Calculations on Ag2CdZn3Ga2S8 (space group P1) (-3% uniaxial strain along [010]) with HSE06 yield a calculated smallest direct gap of 2.659 eV. With r2SCAN, we obtain for Cu4ZnGe (space group P-1) a lattice constant a of 2.686 Å, a lattice constant b of 4.489 Å, a lattice constant c of 6.789 Å, a density of 8.670 g/cm³ and a mean distance to the nearest neighbour of 2.566 Å. With r2SCAN, we obtain for Sr2MgPBi (space group P4/mmm) a volume of 33 Å³ per atom. Calculations on cubic K4HF3 (space group Pm-3m) with G0W0+BSE yield a binding energy of the lowest direct exciton of 1.770 eV, an energy of the lowest bright exciton of 6.522 eV and a refractive index at 589 nm with excitons of 1.493. With r2SCAN, we obtain for tetragonal intermetallic YCoGa5 (space group P4/mmm) ((001) plane strained biaxially by +2.25%) a volume of 17 Å³ per atom. Calculations on rhombohedral intermetallic MnIr2Zn (space group R-3m) with PBEsol yield a density of states within about 0.4 eV of the Fermi level of 0.619 states/eV per atom and a largest spin moment on one atom of 3.048 μB. With BEEF-vdW, we obtain for LaScSi (space group I4/mmm) a density of states within about 0.2 eV of the Fermi level of 1.302 states/eV per atom. Calculations on tetragonal indium bismuth selenide InBiSe2 (space group P4/mmm) with PBEsol (remark: doubtful) yield a density of states within about 0.2 eV of the Fermi level of 0.432 states/eV per atom and a mean Fermi velocity of 4.955 10⁵ m/s. With r2SCAN, we obtain for cubic intermetallic MoCr4Al (space group F-43m) a lattice constant a of 6.723 Å, a density of 7.235 g/cm³ and a mean distance to the nearest neighbour of 2.511 Å. Calculations on fluorite-type PtSn2 with rSCAN yield a volume of 23 Å³ per atom. Measurements on it find a volume of 22.19 Å³/atom (diffraction). Calculations on YBiO4 (space group I41/amd) with PBEsol yield a calculated band gap of 0.8 eV. Calculations on trigonal ordered Hg0.375Zn0.625S0.75Te0.25 (space group P3m1) with HSE06 yield a calculated band gap of 0.6 eV. With HLE16, we obtain for N (space group P21) (at 1 GPa) a calculated smallest direct gap of 7.704 eV. In experiments on N2 (Pa-3), the optical gap is 8.5 eV (film, 6 K, VUV absorption). Calculations on orthorhombic hafnium ruthenium palladium phosphide Hf2RuPdP2 (space group Fdd2) with r2SCANh yield a calculated band gap of 1.6 eV. With GLLB-SC, we obtain for triclinic C2H6N10O2 (space group P-1) (pressurized to 1.5 GPa) (remark: doubtful) an electron effective mass of 3.60 electron masses. With PBEsol, we obtain for orthorhombic ordered Cd0.25Mg0.5Zn0.25Te (space group Pmm2) a hole mass (harmonic mean over directions) of 0.317 m_e, a shear modulus (Hill average) of 14.44 GPa, a Young's modulus (Hill average) of 38.74 GPa, a Poisson's ratio (Hill average) of 0.342 and a longitudinal speed of sound in a polycrystal of 3.545 km/s.